DFT results

At the WC level, YRhSe in F-43m (lattice parameters set to YRhTe values) shows a calculated bandgap of 0.00 eV. At the PBEsol+DMFT level, SrCaRu2P2 in Imma shows a highest long-lived on-site d-electron moment in the paramagnetic (PM) phase of 0.056 μ_B, a largest instantaneous d-electron local moment of 1.414 μ_B and a mass enhancement m*/m of 1.047. According to rVV10, MgAu2F8 in C2/m (remark: without LO-TO splitting) has a maximum zone-center phonon frequency (no LO-TO splitting) of 574 cm-1. According to r²SCAN+rVV10, HfZrS2Te2 in P-3m1 (+0.5% isotropic strain within the (0001) plane) has a lattice parameter a of 3.813 Å, a lattice constant c of 12.70 Å, a density of 6.120 g/cm³, a mean distance to the closest neighbouring atom of 2.728 Å, a shortest Hf–neighbor distance in the first coordination shell of 2.855 Å and a longest Hf bond length in the first coordination shell of 2.855 Å. According to PBEsol, Ge3Te in P4/mmm has a volume per atom of 22.3 A^3/atom. At the LDA level, chalcopyrite BeSiP2 shows a calculated bandgap of 0.97 eV. According to HSE06, chalcopyrite-type ZnGeP2 (remark: without LO-TO splitting) has a maximum zone-center phonon frequency (no LO-TO splitting) of 402 cm-1. In the lab, it shows a highest zone-centre phonon of 399 cm⁻¹ (optical phonon spectroscopy). According to PBEsol, Sc3Zr in Cmmm has a VRH Poisson's ratio of 0.299, a longitudinal wave velocity of the polycrystalline aggregate of 5.045 km/s, a polycrystalline shear wave velocity of 2.699 km/s and a θD from elastic constants of 316.1 K. At the PBEsol level, TiMo2Ir in F-43m shows a K0 of 265 GPa. According to PBEsol, FrAgCu2Se2 in C2/m (+1% isotropic strain within the (010) plane) has a volume per atom of 31.2 A^3/atom. According to r2SCAN, chalcopyrite CuAlS2 ([001] axis strained by +3%, remaining dimensions unchanged) has a static εr of 8.1. When unstrained CuAlS2 (I-42d) is measured, the static permittivity is 7. At the vdW-DF3-opt1 level, CoIr3Sb4Te4 in R3 (remark: doubtful) shows a conduction-band effective mass of 0.30 m₀. At the PET-OMAD-S (machine-learned potential) level, CdPbPAs in R3m shows a second-order elastic constant C44 of 9.43 GPa, a VRH Poisson's ratio of 0.347, a longitudinal wave velocity of the polycrystalline aggregate of 3.288 km/s, a polycrystalline shear wave velocity of 1.591 km/s and a θD from elastic constants of 175.6 K. According to HSE06, powellite (CaMoO4) (+2% biaxial strain in (001), no Poisson relaxation) has a calculated bandgap of 4.91 eV. In experiments on unstrained CaMoO4 (tetragonal scheelite, I41/a), the band gap is 4.5 eV (single crystal, optical absorption). At the PBEsol level, Rb2SeCl4I2 in I4/mmm shows a volume per atom of 31.9 A^3/atom. At the BEEF-vdW level, B11 TiAg in P4/nmm (+1.6% uniaxial strain along [110]) (remark: without LO-TO splitting) shows a maximum zone-center phonon frequency (no LO-TO splitting) of 293 cm-1. According to HSE06, Na2LiGaI4 in I4/mmm (remark: without LO-TO splitting) has a maximum zone-center phonon frequency (no LO-TO splitting) of 195 cm-1. At the rVV10 level, C5N4 in R3c shows a volume per atom of 14.0 A^3/atom. According to PBEsol, In2HfBr6 in C2/m has a volume per atom of 31.2 A^3/atom. According to HSE06, CaCd5 in P6/mmm has a calculated bandgap of 0.00 eV. At the PBEsol level, InGaAlBAs3N in P1 shows a K0 of 93 GPa. At the PBEsol level, Sr2Sc in I4/mmm (remark: doubtful) shows an electronic density of states near the Fermi level (within about 0.2 eV) of 1.697 states/eV per atom, a ħω_p (directional average) of 1.685 eV, a bare in-plane plasma frequency ωp,ab of 1.860 eV and a bare c-axis plasma frequency ωp,c of 1.263 eV. According to MACE-MPA-0 (machine-learned potential), Ca4BiS2Br in I4/mmm has a K0 of 42 GPa. According to AM05, CdO in Fm-3m (-2.4% uniaxial strain along [001]) has a calculated bandgap of 0.00 eV. When unstrained CdO (Fm-3m) is measured, the optical gap is 2.5 eV. According to PBEsol, Y4Ti4SiGe3 in I4mm has a volume per atom of 20.2 A^3/atom. According to HSE12s, 3R-NbS2 in R3m (shear strain of +1.5% between the [11-20] and [0001] directions) has an electronic density of states near the Fermi level (within about 0.2 eV) of 0.791 states/eV per atom and an average Fermi velocity of 2.563 10⁵ m/s. According to SCAN+rVV10, black P ([100] axis strained by -2.25%, remaining dimensions unchanged) has an electronic density of states near the Fermi level (within about 0.2 eV) of 0.014 states/eV per atom, a strain energy per atom of 7.351 meV per atom and an axial stress under uniaxial loading (tensile positive) of -5.335 GPa. According to BLYP, PdAu5 in Cmmm (on the lattice of NiAu5) has an electronic density of states near the Fermi level (within about 0.2 eV) of 0.307 states/eV per atom. At the r²SCAN+SOC level, CuPb2As3 in Cc shows an electronic density of states near the Fermi level (within about 0.4 eV) of 0.208 states/eV per atom. At the PBEsol level, Y4Te3Se3S in C2 shows a highest Γ-point phonon frequency of the simulation cell of 272.4 cm-1. At the MACE-MPA-0 (machine-learned potential) level, Sr6S5Se in C2/m shows a volume per atom of 28.4 A^3/atom. According to BEEF-vdW, NaBeBi in P63/mmc has a K0 of 29 GPa.